DFT results

At the DFT-r2SCAN level, an antimony atom occupying a tin lattice site in ZrNi4Sn (F-43m, #216) (substitution level 1/4) shows a DOS within ~0.4 eV of EF of 0.774 states/eV per atom, a spin polarisation in the vicinity of the Fermi level of -10.14 %, a net spin magnetic moment per cell of 4.193 μ_B and a maximum local spin moment of 0.299 μ_B. According to optB88-vdW, ZnSiN2 (R3m) has an effective mass of electrons of 0.24 mₑ. At the DFT-r2SCAN level, Cd substituting for Al (site 2 of 2) in GaAl3As4 (P-3m1) (1 in 12) shows a DOS within ~0.4 eV of EF of 0.294 states/eV per atom. According to DFT-PBE, a cadmium atom occupying a gallium lattice site (site 4 of 4) in InGa4AlSb6 (P3m1, #156) (substitution level 1/12) has a unit-cell edge length a of 4.461 Å, a cell length c of 21.86 Å, an average nearest-neighbor distance at the 4-coordinate dopant site of 2.813 Å and a relative change in volume per atom of 0.714 %. At the DFT-PBEsol level, the (010) PdPtTe2 surface (P2_1/m, #11) (8.0 Å thick) shows an average nearest-neighbour interatomic distance of 2.584 Å, a vertical distance between the film's topmost and bottommost nuclei of 5.707 Å and a separation of the closest pair of atoms of 2.552 Å. According to DFT-PBEsol, Fe3NiB4 (Imm2, #44) has a unit-cell edge length a of 2.912 Å, a cell parameter along the b axis of 2.912 Å, a cell length c of 14.66 Å, a mass per unit volume of 7.198 g/cm3, an average nearest-neighbour interatomic distance of 1.947 Å and a mean bond length at the Ni site for 7-fold coordination of 2.125 Å. Experiment gives ZrO2 (tetragonal, P42/nmc) a mean surface energy of 0.9 J/m² (nanostructure, surface enthalpy, nanocrystalline samples, area from XRD crystallite size, oxide melt solution calorimetry). According to rigid-ion Morse (force field), the (100) t-zirconium oxide surface (7.1 Å thick) (remark: doubtful) has a specific surface energy of 2.4 J m⁻². At the PET-MAD-S 1.6 (machine-learned potential) level, Mg3Al2S6 (Pnnm, #58) shows a Hill-averaged shear modulus GH of 26.38 GPa, a polycrystalline Young's modulus (Hill) of 67.89 GPa, a Γ-point frequency of the computational cell's topmost phonon branch of 530.3 1/cm, a Voigt-Reuss-Hill Poisson ratio ν_VRH of 0.287, a longitudinal sound speed in the polycrystalline material of 6.107 km s⁻¹ and a vt (polycrystal) of 3.339 km s⁻¹. According to r2SCAN+SOC, the (11-20) NbAlMo surface (P3m1, #156) (11.3 Å thick) has a DOS within ~0.2 eV of EF of 0.692 states/eV per atom. At the DFT-PBE level, a neutral native scandium interstitial in ordered ScIn0.5Ga0.5O3 (R3, #146) (40 atoms/cell) shows a maximum displacement of a host atom from its unrelaxed position of 0.629 Å. According to DFT-PBEsol, a ruthenium substitutional in bcc elemental iron (Im-3m, #229) (substitution level 1/32) has a unit-cell edge length a of 2.800 Å, an average nearest-neighbor distance at the 8-coordinate dopant site of 2.457 Å and a relative change in volume per atom of 1.355 %. At the DFT-r2SCAN level, a cadmium atom occupying an aluminum lattice site (site 1 of 4) in ordered Ga0.2Al0.8As (Cm, #8) (8.33% Cd doping) shows a unit-cell edge length a of 13.39 Å, a cell parameter along the b axis of 4.018 Å, a cell length c of 9.867 Å, an average nearest-neighbor distance at the 4-coordinate dopant site of 2.607 Å and a relative change in volume per atom of 1.305 %. At the PBE+D3(BJ) level, the (11-20) ordered Cd0.5Zn0.5S0.5Se0.5 surface (R3m, #160) (8.0 Å thick) shows an E_vac − E_VBM of 5.8 eV. At the PBE+D3 level, a neutral native fluorine interstitial in Li4NF (I4_1/a, #88) (24 atoms/cell) shows a net spin magnetic moment per cell of 1 μ_B and a maximum local spin moment of 0.372 μ_B. At the DFT-r2SCAN level, neutral silicon on the tin site in Si3Ge2Sn (P3m1, #156) (pure-element reservoirs, 24-atom supercell) (remark: doubtful: it includes the strain energy of another functional's geometry) shows a defect formation enthalpy ΔHf of -0.4 eV. Experimentally, MgBi2O6 (P42/mnm) has a = 4.826, c = 9.719 Å (powder). According to DFT-r2SCAN, MgBi2O6 (P4_2/mnm, #136) has a unit-cell edge length a of 4.843 Å, a cell length c of 9.760 Å, a mass per unit volume of 7.809 g/cm3, an average nearest-neighbour interatomic distance of 2.087 Å and a mean bond length at the Bi site for 6-fold coordination of 2.106 Å. According to DFT-PBEsol, the (100) PdNiSi2 surface (Pmn2_1, #31) (5.1 Å thick) has a DOS within ~0.2 eV of EF of 0.384 states/eV per atom. At the MACE-MPA-0 (machine-learned potential) level, a neutral vacancy on the calcium sublattice in ordered Sr0.5Ca0.5CO3 (Pmc2_1, #26) (pure-element reservoirs, 40-atom supercell) shows a defect formation enthalpy ΔHf of 8.3 eV. According to DFT-PBE, Ti3Pt3Ge2Si (I-4m2, #119) has a formation energy from the elements of -0.9 eV atom⁻¹. At the DFT-PBEsol level, the (100) MnP-type nickel monosilicide surface (7.7 Å thick) shows a specific surface energy of 2.4 J m⁻². At the DFT-PBEsol level, a neutral Mo vacancy in Ti2NbMoN4 (P-3m1) (32-atom cell, from the pure elements) shows a defect formation enthalpy ΔHf of 3.1 eV. As measured, FeCo2Si (Fm-3m) has an ordered moment of 2.6 μB (L2_1 full Heusler, for Fe, 300 K, XMCD at L2). At the DFT-PBEsol level, FeCo2Si (Fm-3m) shows a DOS within ~0.4 eV of EF of 0.792 states/eV per atom, a spin polarisation in the vicinity of the Fermi level of -48.70 % and a maximum local spin moment of 2.696 μ_B. According to WC, the (100) ordered W0.5Mo0.5Si2 surface (C2/m, #12) (15.8 Å thick) (remark: doubtful: it includes the strain energy of another functional's geometry) has a specific surface energy of 2.6 J m⁻². According to DFT-r2SCAN, MoWPt3Au3 (I4mm) (remark: doubtful: it includes the strain energy of another functional's geometry) has a formation energy from the elements of 0.3 eV atom⁻¹.